According to PET-OMAD-S (machine-learned potential), Ta6ZrC7 [No. 71] has a volume per atom of 11.1 Å³ per atom.
At the DFT (PBE) level, a free-standing 2D crystal of tin selenide (remark: doubtful) shows a longest Se bond length in the first coordination shell of 3.257 Å.
At the r2SCAN+rVV10 level, GeBi3GaSe7 [P3m1] shows a formation energy per atom of -0.38 eV atom⁻¹.
According to DFT (PBEsol), a free-standing 2D crystal of TaMoS4 (strained +4.5% along both in-plane axes) has a workfunction of 6.14 eV.
Experiment gives HgTe (F-43m) a volume of 33.85 Å³/atom (diffraction). At the r2SCAN meta-GGA level, HgTe [P3221] shows a volume per atom of 32.8 Å³ per atom.
Experimentally, Li2AgIn (F-43m) has a volume of 17.74 Å³/atom (diffraction). At the RPBE+SOC level, Li2AgIn [No. 216] shows a volume per atom of 18.7 Å³ per atom.
According to r2SCAN meta-GGA, In3As2Sb [P1] (+0.75% biaxial strain in the (010) plane) has a longest In bond length in the first coordination shell of 2.836 Å and a perpendicular strain ε⊥ along the (010) normal of -0.499 %.
At the LDA (VWN) level, PdGa2 [No. 140] shows a density of states within about 0.2 eV of the Fermi energy of 0.408 states/eV per atom.